First-principles data

Li2AgPb (F-43m)
functional: r²SCAN
mean atomic volume: 18.8 Å³/atom
measured: volume 18.61 Å³/atom (diffraction)

K2NiF4-type Rb2MgF4
functional: r2SCAN+rVV10
mean atomic volume: 15.8 Å³/atom

Ba2CrOsO6 (P6_3mc)
functional: r2SCAN+U
mean atomic volume: 13.5 Å³/atom

Ni2BeGaGe (P3m1)
functional: GGA-PBEsol
mean atomic volume: 12.2 Å³/atom

PdSeS (P-1)
functional: vdW-DF3-opt2
mean atomic volume: 20.3 Å³/atom

NbMoH2 (Pmna), ISPIN = 1
functional: r²SCAN
mean atomic volume: 9.8 Å³/atom

MnFePt2 (Pmmm)
functional: r²SCAN
mean atomic volume: 14.3 Å³/atom

NaNbSe2 (P-6m2)
functional: r²SCAN
mean atomic volume: 20.6 Å³/atom
measured: NaNbSe2 (P63/mmc): volume 20.10 Å³/atom (diffraction)

MnRh3N (Pm-3m)
functional: r²SCAN
mean atomic volume: 13.1 Å³/atom

SiO2N (Cmc2_1)
functional: r²SCAN
mean atomic volume: 12.8 Å³/atom

LiBi3O6 (P21/c)
functional: r2SCAN+D4
mean atomic volume: 13.4 Å³/atom

CaNi4Mn3O8 (R-3m)
functional: r²SCAN
mean atomic volume: 10.1 Å³/atom

Fe3Co2 (R-3m)
functional: r²SCAN
mean atomic volume: 11.5 Å³/atom

LaFeTh2O6 (R-3m)
functional: r2SCAN+U
mean atomic volume: 16.1 Å³/atom

LaTiBO5 (P3_1)
functional: r²SCAN
mean atomic volume: 12.0 Å³/atom

TlHg3O2F3 (Pc)
functional: r2SCAN+rVV10
mean atomic volume: 16.2 Å³/atom

KBeH3 (Pnma)
functional: r²SCAN
mean atomic volume: 13.2 Å³/atom
measured: KBeH3 (P21/c): volume 16.82 Å³/atom (diffraction)

WMoO6 (R3m)
functional: r²SCAN
mean atomic volume: 14.1 Å³/atom

ScTaB4 (P6/mmm)
functional: r²SCAN
mean atomic volume: 9.4 Å³/atom

Bi2Mn2Te5 (P-3m1)
functional: r²SCAN
mean atomic volume: 31.3 Å³/atom

K3Eu2TaO6 (C2/m)
functional: r²SCAN
mean atomic volume: 16.1 Å³/atom

CsCuCdS2 (I-4m2)
functional: r²SCAN
mean atomic volume: 24.9 Å³/atom

ordered MgTe0.25Se0.75 (I-42m)
functional: r2SCAN+rVV10
mean atomic volume: 27.7 Å³/atom

Tl4U3O11 (C2/m)
functional: r²SCAN
mean atomic volume: 18.1 Å³/atom

ordered ZrAs0.25P0.75 (P-3m1)
functional: r²SCAN
mean atomic volume: 19.2 Å³/atom

YAu2Si2 (I4/mmm)
functional: r²SCAN
mean atomic volume: 18.4 Å³/atom

VWB4 (P6/mmm)
functional: r²SCAN
mean atomic volume: 8.2 Å³/atom

LuZnGaO4 (R3m)
functional: r²SCAN
mean atomic volume: 11.9 Å³/atom

RbAuC8 (P3m1)
functional: r2SCAN+rVV10
mean atomic volume: 16.1 Å³/atom

AgHgVO4 (C2)
functional: GGA-PBE
mean atomic volume: 15.0 Å³/atom
measured: volume 14.04 Å³/atom (293 K, diffraction)

ErPt2Au (P4/mmm)
functional: r²SCAN
mean atomic volume: 17.4 Å³/atom

K2BaO2 (C2/c)
functional: HSE
mean atomic volume: 24.1 Å³/atom